Calculated properties

compound  space group  method  largest atom-resolved magnetic moment [μB]  magnetisation μ<sub>0M</sub> [T]  energetic preference for ferromagnetism over the lowest-lying alternative ordering [meV per magnetic atom]  experimental value
KMn<sub>2</sub>O<sub>4</sub>  P2<sub>1</sub>  r2SCAN+U  3.89  0.00  -2  -
cesium manganese fluoride  R-3m  r²SCAN  4.26  0.00  -28  CsMnF3 (Pm-3m): ordered moment = 4.77 μB (for Mn, 10 K, neutron powder diffraction)